{"compound": "PdIn", "space_group": "Pm-3m", "system": "+2% biaxial strain in the (001) plane", "method": "PET-MAD-S 1.6 (machine-learned potential)", "remark": "without LO-TO splitting", "highest zone-center phonon [cm⁻¹]": 133}
{"compound": "Rb2TaNbO6", "space_group": "Fm-3m", "system": "on the lattice of K2TaNbO6", "method": "PBEsol", "lowest optical phonon at the zone centre (negative if imaginary) [cm⁻¹]": -92.20, "mean electronic relative permittivity": 6.222, "long-wavelength refractive index (mean over directions)": 2.494, "birefringence (extraordinary less ordinary index)": 0.000}
{"compound": "Cd5 Te6 Zn1", "space_group": "R3", "method": "WC", "volume [Å³ per atom]": 33.4}
{"compound": "ferroelectric orthorhombic hafnium oxide", "method": "LDA", "hole mass (harmonic mean over directions) [m_e]": 1.913}
{"compound": "As1 Ga1 In1 P1", "space_group": "P3m1", "system": "(0001) in-plane biaxial strain of -1.6%", "method": "MACE-MPA-0 (machine-learned potential)", "volume [Å³ per atom]": 24.7}
{"compound": "Cu1 Ni2 Sn1", "space_group": "P3m1", "system": "(0001) in-plane biaxial strain of -3%", "method": "MACE-MPA-0 (machine-learned potential)", "energy relative to the unstrained cell [meV/atom]": 23.21, "mean in-plane stress, positive in tension [GPa]": -9.379}
{"compound": "Mg2Cd2CaZnSe6", "space_group": "Cm", "method": "PBEsol", "formation energy [eV per atom]": -0.97}
{"compound": "In2 Pt1", "space_group": "Fm-3m", "system": "(001) in-plane biaxial strain of +1%", "method": "PBEsol", "remark": "without LO-TO splitting", "highest zone-center phonon [cm⁻¹]": 142}
{"compound": "B12 La1 Pb1", "space_group": "P4/mmm", "method": "PBE", "density of states within about 0.4 eV of the Fermi level [states/eV per atom]": 0.081}
{"compound": "RbLuSe2", "space_group": "R-3m", "system": "-1.5% uniaxial strain along [0001]", "method": "PBEsol", "energy relative to the unstrained cell [meV/atom]": 1.281, "uniaxial stress, positive in tension [GPa]": -0.950}
{"compound": "Ca1 O6 Sr1 Zr2", "space_group": "P4/mmm", "system": "under an applied pressure of 3 GPa", "method": "PBE", "remark": "doubtful", "hole mass (harmonic mean over directions) [m_e]": 1.280}
{"compound": "ordered In0.25Ga0.75N", "space_group": "P63mc", "system": "[1-100]–[0001] shear strain: +2.25%", "method": "LDA", "calculated band gap [eV]": 1.15, "measured": "In0.25Ga0.75N (alloy, wurtzite, P63mc): band gap 2.71 eV (film, spectroscopic ellipsometry)"}
{"compound": "Sc2 Se2 Te1", "system": "atomically thin sheet", "method": "PBEsol", "calculated band gap [eV]": 0.34}
{"compound": "Cd2 Mg6 S7 Se1", "space_group": "Cm", "method": "LAK", "calculated band gap [eV]": 3.27}
{"compound": "ordered Hf0.5Zr0.5O2", "space_group": "I41/a", "method": "PET-MAD-S 1.6 (machine-learned potential)", "volume [Å³ per atom]": 11.2}
{"compound": "chalcopyrite magnesium silicon phosphide", "method": "PBEsol", "density [g/cm³]": 2.292, "mean distance to the nearest neighbour [Å]": 2.322, "lattice constant a [Å]": 5.735, "lattice constant c [Å]": 10.08, "mean distance from the P site to its 4 nearest neighbours [Å]": 2.395, "measured": "density 2.296 g/cm³ (chalcopyrite, X-ray), a = 5.718 Å (chalcopyrite, 298 K)"}
{"compound": "Cr1 O3 V1", "space_group": "R3c", "method": "PBEsol", "remark": "doubtful: two programs disagree under PBEsol", "volume [Å³ per atom]": 9.7}
{"compound": "ordered Cd0.5Zn0.5O", "space_group": "R3m", "method": "LDA", "lowest optical phonon at the zone centre (negative if imaginary) [cm⁻¹]": 55.66}
{"compound": "ZnSe", "space_group": "P4/nmm", "method": "PET-OMAD-S+D3(BJ) (machine-learned potential)", "energy relative to the zinc blende structure [meV/atom]": 149.0}
{"compound": "MoSiC2", "space_group": "P-4m2", "system": "+1% biaxial strain in the (001) plane", "method": "LDA", "calculated band gap [eV]": 0.00}
{"compound": "potassium tetrafluorochlorate", "space_group": "I4/mcm", "method": "HSE06@PBE", "calculated smallest direct gap [eV]": 5.518}
{"compound": "Cd1 Mg2 O4 Zn1", "space_group": "P3m1", "system": "under an applied pressure of 3 GPa", "method": "LDA", "lattice constant a [Å]": 3.260, "lattice constant c [Å]": 10.61, "density [g/cm³]": 4.940, "mean distance to the nearest neighbour [Å]": 1.958, "shortest distance from Zn to its first shell of neighbours [Å]": 1.928, "longest distance from Zn to its first shell of neighbours [Å]": 1.972}
{"compound": "ordered W0.5Mo0.5Si2", "space_group": "C2/m", "system": "(001) in-plane biaxial strain of -4.5%", "method": "LDA (VWN)", "density of states within about 0.2 eV of the Fermi level [states/eV per atom]": 0.112}
{"compound": "gallium antimonide-I", "method": "SevenNet-0+D3(BJ) (machine-learned potential)", "volume [Å³ per atom]": 28.8}